When defect chalcopyrite ZnGa2S4 (space group I-4) (+2% biaxial strain in the (001) plane) is calculated with PBE, the harmonic average of the effective mass of holes over crystal directions is 0.530 m_e, the E$_{strain}$ is 3.329 meV/atom and the average in-plane stress (σ$_{xx}$ + σ$_{yy}$)/2 (tensile > 0) is 1.178 GPa. Experimentally, unstrained MoS2 (2H, P63/mmc) has a hole mass of 0.8 m_e (in the basal plane, 20 K, ARPES). We ran PBEsol on rhombohedral molybdenum disulphide (+1% biaxial (0001) strain at constant perpendicular cell length) and found that its harmonic average of the effective mass of holes over crystal directions is 0.624 m_e. When Mg2Cd2Zn3O7 (space group R3m) is calculated with BLYP+D3 (remark: doubtful: the gap is so narrow that the bands may be inverted), the harmonic average of the effective mass of holes over crystal directions is 0.622 m_e. When ordered GeS$_{0.25}$Se$_{0.75}$ (space group Pmc2$_1$) (-3% uniaxial strain parallel to [100]) is calculated with rev-vdW-DF2 (remark: doubtful), the harmonic average of the effective mass of holes over crystal directions is 0.401 m_e. We ran r2SCAN on fluorite cadmium(II) fluoride (under uniaxial strain of -4.5% in the [110] direction, other dimensions fixed) (remark: doubtful) and found that its harmonic average of the effective mass of holes over crystal directions is 2.720 m_e. When TiZr$_2$GeO$_8$ (space group Cm) ((010)-plane biaxial strain: -1.2%) is calculated with LDA (remark: doubtful), the harmonic average of the effective mass of holes over crystal directions is 2.891 m_e. When pyrochlore silver tantalate (+2.4% biaxial (110) strain at constant perpendicular cell length) is calculated with r2SCAN (remark: doubtful), the harmonic average of the effective mass of holes over crystal directions is 1.126 m_e and the E$_{strain}$ is 16.28 meV/atom. We ran PBEsol on a two-dimensional crystal of ordered Hf$_{0.5}$Zr$_{0.5}$Se$_2$ (uniaxial strain of +3% parallel to the shortest primitive vector) and found that its harmonic average of the effective mass of holes over crystal directions is 0.151 m_e.